ordered Ba0.5Sr0.5ZrO3 (space group Amm2) by rigid-ion Morse (force field) (remark: doubtful; without LO-TO splitting) => highest optical phonon frequency at Γ 872 cm-1
InGaAlP3 (space group P3m1) by MACE-MPA-0 (machine-learned potential) => elastic tensor component C44 32.21 GPa, Poisson's ratio νH in the Hill approximation 0.296, Vickers hardness predicted by an empirical model 5.755 GPa, longitudinal sound velocity vl (polycrystalline) 5.952 km/s, transverse sound velocity vt of the polycrystalline aggregate 3.204 km/s, elastic Debye temperature θD 376.1 K
rutile (titanium dioxide), +1% biaxial strain in the (001) plane, other dimensions held by DFT-PBEsol (remark: doubtful: two programs disagree under PBEsol) => lowest q = 0 optical phonon frequency ν_opt (minus sign if imaginary) -77.35 cm-1
ordered Si0.5Ge0.125Sn0.375 (space group Cm) by DFT-PBE (remark: doubtful: it includes the strain energy of another functional's geometry) => heat of formation 0.2 eV per atom
In5Ag3 (space group Amm2) by DFT-PBEsol => theoretical band gap Eg 0.0 eV
SnTiSr2O6 (space group P4/mmm) by DFT-PBE => heat of formation -2.6 eV per atom
rock salt yttrium nitride, +0.8% biaxial strain in the (001) plane by DFT (LDA) (remark: doubtful: the gap is so narrow that the bands may be crossed or inverted) => theoretical band gap Eg 0.1 eV; vs lab value: unstrained YN (Fm-3m): band gap 1.5 eV
Ni3PdGe4 (space group P21/m) by DFT (r2SCAN) => theoretical band gap Eg 0.0 eV
ordered CuIn0.75Ga0.25O2 (space group P-3m1) by DFT-PBEsol => electron effective mass m* 0.48 m₀
LuAP (space group R3c), +1.6% biaxial strain in the (0001) plane by DFT-PBEsol => a-axis length 5.303 angstrom, lattice constant c 12.58 angstrom, ρ_calc 8.130 g/cc, average nearest-neighbour interatomic distance 1.958 angstrom, distance from lutetium to the closest atom in its first coordination shell 2.204 angstrom, strain perpendicular to the (0001) plane -1.310 %; vs lab value: unstrained LuAlO3 (perovskite, Pnma): density 8.3 g/cm³ (single crystal, Ce-activated)
4H-SiC (space group P63mc), +2.4% biaxial strain in the (0001) plane by Tersoff (force field) => strain energy 20.98 meV/atom, direction-averaged in-plane stress σip (positive for tension) 12.93 GPa
WTiLi2F12 (space group R-3m), +3% biaxial strain in the (0001) plane by DFT (LDA) (remark: doubtful) => orientationally averaged effective hole mass (harmonic average) 6.512 m₀
germanium carbide (space group P63/mmc), at 2 GPa by GFN1-xTB (tight binding) => cell volume per atom 17 Å3/atom
CoTi7Si8 (space group Pm) by MACE-MPA-0 (machine-learned potential) => heat of formation -0.7 eV per atom
ordered Sn0.25Ge0.75O2 (space group C2/m), +0.5% uniaxial strain along [001] by rigid-ion Morse (force field) => cell volume per atom 10 Å3/atom
AgCoGdB2 (space group I-4m2) by DFT-PBEsol => cell volume per atom 13 Å3/atom
Al4P3N (space group Amm2) by DFT-PBE => heat of formation -0.6 eV per atom
CdPbSeTe (space group R3m) by AM05 (remark: doubtful: the gap is so narrow that the bands may be crossed or inverted) => theoretical band gap Eg 0.1 eV
ordered InP0.5As0.5 (space group Cm), -1% uniaxial strain along [100] by DFT-PBE => strain energy 0.655 meV/atom, σ_uniaxial (tensile > 0) -0.733 GPa
Sc2SeTe2 (space group P-6m2), +2% biaxial strain in the (0001) plane by PET-OMAD-S (machine-learned potential) => cell volume per atom 31 Å3/atom
Al2InP3 (space group P3m1), on the lattice of InAl2As3 by PET-OMAD-S (machine-learned potential) => bulk modulus B 47 GPa
Pd3FeZr2 (space group R-3m) by PET-OMat-S (machine-learned potential) => cell volume per atom 17 Å3/atom
InTlN2 (space group P3m1), +2% biaxial strain in the (10-10) plane by PBE0 (remark: doubtful: the step to a band edge, which was taken from another method's bands, may not hold here) => theoretical band gap Eg 0.8 eV
hexagonal-diamond Ge (space group P63/mmc), at 1.5 GPa by DFT (LDA) => cell volume per atom 22 Å3/atom; vs lab value: Ge (Fd-3m) at ambient pressure: volume 22.64 Å³/atom (298 K, diffraction)
BiSnSbTe4, two-dimensional crystal by DFT (LDA) => valence band maximum below the vacuum level 5.3 eV
ordered In0.2Ga0.6Al0.2Sb (space group Imm2), -2.4% biaxial strain in the (001) plane by DFT-PBE (remark: doubtful) => strain energy 8.646 meV/atom
Sn6CuPd5 (space group P-3m1) by DFT (r2SCAN) => cell volume per atom 20 Å3/atom
Hg3Cu (space group Fm-3m) by DFT (LDA) => cell volume per atom 18 Å3/atom
cadmium metastannate (space group R32), +3% biaxial strain in the (11-20) plane by DFT-PBE => cell volume per atom 14 Å3/atom
RuZrSr2O6 (space group C2/m) by MS2 => DOS within ~0.2 eV of EF 0.265 states/eV per atom, DOS spin polarization near EF -100 %, maximum local spin moment 1.422 μB
MoSnS4 (space group P-6m2), +1% biaxial strain in the (0001) plane by PBE+D3(BJ) => a-axis length 3.401 angstrom, lattice constant c 11.84 angstrom, ρ_calc 4.801 g/cc, average nearest-neighbour interatomic distance 2.511 angstrom, distance from molybdenum to the closest atom in its first coordination shell 2.465 angstrom, longest Mo bond length in the first coordination shell 2.465 angstrom
C15 Au2Na, at 2.5 GPa by DFT-PBEsol => cell volume per atom 20 Å3/atom; vs lab value: Au2Na (Fd-3m) at ambient pressure: volume 20.16 Å³/atom (diffraction)